When Ta (Im-3m) is calculated with r2SCAN, the density of states within about 0.2 eV of the Fermi level is 1.256 states/eV per atom and the mean Fermi velocity is 6.174 10⁵ m/s. We ran r2SCAN on orthorhombic W3GeSi5 (Fmm2) and found that its lattice constant a is 4.574 Å, its lattice constant b is 13.72 Å, its lattice constant c is 7.862 Å, its density is 10.30 g/cm³, its mean distance to the nearest neighbour is 2.590 Å and its shortest distance from Si to its first shell of neighbours is 2.580 Å. When tetragonal FePt3 (P4/mmm) (uniaxial strain ε = +0.8% along [001]) is calculated with MEAM (force field), the energy relative to the unstrained cell is 0.389 meV/atom and the uniaxial stress, positive in tension is 1.113 GPa. When rhombohedral SnSi3 (R3m) (constrained to the GeSi3 lattice) is calculated with GFN1-xTB (tight binding), the lowest optical phonon at the zone centre (negative if imaginary) is 26.56 cm⁻¹. When rock-salt CrN (Fm-3m) is calculated with PBEsol (remark: not the ground state), the elastic constant C12 is 105.7 GPa, the elastic constant C44 is 68.90 GPa, the largest spin moment on one atom is 1.737 μB, the Poisson's ratio (Hill average) is 0.303, the longitudinal speed of sound in a polycrystal is 7.362 km/s and the transverse speed of sound in a polycrystal is 3.917 km/s. As measured, CrN (Fm-3m) has an ordered moment of 2.4 μB (for Cr, in the orthorhombic phase below the Néel point, by neutron diffraction). As measured, CrN (Fm-3m) has a Poisson's ratio of 0.22 (film). We ran LDA on a two-dimensional structure of Ce2TeI2 and found that its density of states within about 0.2 eV of the Fermi level is 3.134 states/eV per atom, its spin polarisation near the Fermi level is 79.58 % and its largest spin moment on one atom is 0.886 μB. We ran PBE on tetragonal K2SnBr6 (P4/mnc) (-2.4% biaxial strain in the (001) plane) and found that its strain normal to the (001) plane is 2.254 %. We ran PBE on hexagonal LaMnNi4Sn (P63/mmc) and found that its volume is 15.5 Å³ per atom. We ran r2SCAN on FeB-type TiSi (Pnma) (-1.6% uniaxial strain along [010]) and found that its longest distance from Si to its first shell of neighbours is 2.774 Å and its mean transverse strain is 0.475 %. When GeCSi2O8 (C2) is calculated with MACE-MPA-0 (machine-learned potential), the energy of formation is -2.12 eV per atom. We ran rigid-ion Morse (force field) on B1 zinc oxide and found that its energy relative to the wurtzite structure is -57.01 meV/atom. When rhombohedral Cu4SnBi10 (R3m) is calculated with LDA (remark: doubtful: the cell's symmetry or starting geometry may have kept it from a lower structure), the volume is 34.4 Å³ per atom. When HgZnSe2 (P3m1) (+0.5% biaxial strain in the (0001) plane) is calculated with PBEsol, the volume is 25.8 Å³ per atom. When rock-salt GaN (Fm-3m) is calculated with HSE06@PBE, the calculated band gap is 1.38 eV. In the lab, GaN (P63mc) shows a band gap of 3.4 eV (bulk). We ran PBE0@PBE on orthorhombic CsBaI3 (Pnma) (constrained to the CsPbI3 lattice) and found that its calculated smallest direct gap is 4.834 eV. We ran PET-MAD-S 1.6 (machine-learned potential) on monoclinic InGaAs2 (Cm) ((001) biaxial strain, ε = -2%) and found that its energy relative to the unstrained cell is 7.825 meV/atom and its mean in-plane stress, positive in tension is -2.502 GPa.